| Formula | Space group | System | experiment | Method | Remark | Result |
|---|---|---|---|---|---|---|
| CH7N7O4 | Pc | under an applied pressure of 4 GPa | CH7N7O4 (Pc) at ambient pressure: volume 9.59 Å³/atom (293 K, diffraction) | PET-OMAD-S+D3(BJ) (machine-learned potential) | - | volume 7.6 Å³ per atom |
| Au-Cu compound Au3Cu | P63/mmc | - | - | MACE-MPA-0 (machine-learned potential) | - | bulk modulus 137 GPa |
| VMo3S7Se | Cm | -3% uniaxial strain along [001], other dimensions held | - | rVV10 | - | density of states within about 0.4 eV of the Fermi level 0.354 states/eV per atom; energy relative to the unstrained cell 10.55 meV/atom; uniaxial stress, positive in tension -6.202 GPa |
| Cr-Fe-Al compound CrFe5Al2 | I4/mmm | uniaxially strained by +2.4% along [001] | - | PBEsol+DMFT | - | largest lasting moment of a d shell in the paramagnet 1.767 μB; largest instantaneous moment of a d shell 2.308 μB |
| Pd-Pt-Li-Zn compound PdPtLiZn | I4/mmm | - | - | HSE06 | without LO-TO splitting | top optical phonon 442 cm⁻¹ |
| Tb-Ni-Bi compound TbNiBi | F-43m | - | - | PBEsol | - | net moment 2.00 μB per atom |
| Hg2MgSTe2 | I-4m2 | -0.5% biaxial strain in the (110) plane | - | B3PW91 | - | calculated band gap 1.26 eV |
| indium gallium sulfide In3GaS4 | Cm | -2% biaxial strain parallel to (100) | - | r2SCAN+D3(BJ) | - | hole mass (harmonic mean over directions) 0.409 m_e; energy relative to the unstrained cell 7.341 meV/atom; mean in-plane stress, positive in tension -2.349 GPa |